Simulation summary

We ran PET-OMat-S (machine-learned potential) on ordered CdTe0.5Se0.5 in P4/mmm, No. 123 and found that its volume is 26.4 Å3/atom.
We ran GGA-PBEsol on SnPbRb2Cl6 in P4/m, No. 83 and found that its volume is 32.5 Å3/atom.
When ScYN2 in P4/mmm, No. 123 is calculated with GGA-PBE, the volume is 13.2 Å3/atom.
When hawleyite (CdS) is calculated with r²SCAN, the volume is 25.5 Å3/atom. When CdS (F-43m) is measured, the volume is 24.81 Å³/atom (diffraction).
We ran r²SCAN on WTiO4 in Pmma and found that its volume is 11.4 Å3/atom.
We ran PET-MAD-S 1.6 (machine-learned potential) on Al5Cu3Ru2 in C2/m, No. 12 and found that its volume is 13.0 Å3/atom.
When PtPdNa4As4 in C2/m, No. 12 is calculated with GGA-PBEsol, the volume is 22.1 Å3/atom.
When AgAuIn2N2I2 in C2 is calculated with PET-MAD-S 1.6 (machine-learned potential), the volume is 24.3 Å3/atom.
When Cu5Pt2NiCo4 in Pmm2, No. 25 is calculated with PET-OMat-S (machine-learned potential), the volume is 12.2 Å3/atom.
We ran EAM (force field) on CoPd2Ni3 in Amm2 and found that its volume is 12.4 Å3/atom.
When MgGe3O4 in P21/m, No. 11 is calculated with GGA-PBEsol, the volume is 13.0 Å3/atom.
When rutile SnO2 in P42/mnm is calculated with PBE+D3, the volume is 12.7 Å3/atom. As measured, SnO2 (P42/mnm) has a volume of 11.92 Å³/atom (diffraction).
We ran GGA-PBE on zinc-blende TaC and found that its volume is 14.1 Å3/atom. Experimentally, TaC (Fm-3m) has a volume of 11.04 Å³/atom (diffraction).
We ran Stillinger-Weber (force field) on ordered Cd0.5Hg0.5Te in P-4m2, No. 115 and found that its volume is 33.8 Å3/atom.
We ran r²SCAN on ScTaNb2Re2 in Imm2 and found that its volume is 17.9 Å3/atom.
When RhTaO4 in I41md is calculated with GGA-PBEsol, the volume is 11.1 Å3/atom.
We ran EAM (force field) on CoNi2Cu2 in I4/mmm and found that its volume is 11.3 Å3/atom.
We ran GGA-PBE on CoTiSi in P-62m, No. 189 and found that its volume is 13.0 Å3/atom.
We ran PBEsol+D3(BJ) on Zn4TeSe2S in P-42m, No. 111 and found that its volume is 22.1 Å3/atom.
When Zr4Ba2CaSrO12 in I4/mmm, No. 139 is calculated with rigid-ion Morse (force field), the volume is 14.5 Å3/atom.
When ordered GeS1.5Se0.5 in R-3m, No. 166 is calculated with DFT-LDA, the volume is 19.3 Å3/atom.
We ran GGA-PBE on Zr5TiV2C4N4 in P2/m and found that its volume is 11.3 Å3/atom.
We ran PET-OMat-S+D3(BJ) (machine-learned potential) on WS2 in P63/mmc, No. 194 and found that its volume is 17.6 Å3/atom. As measured, it has a volume of 17.68 Å³/atom (diffraction).
When Nb in Im-3m is calculated with vdW-DF-cx, the volume is 17.7 Å3/atom. In the lab, it shows a volume of 18.56 Å³/atom (diffraction).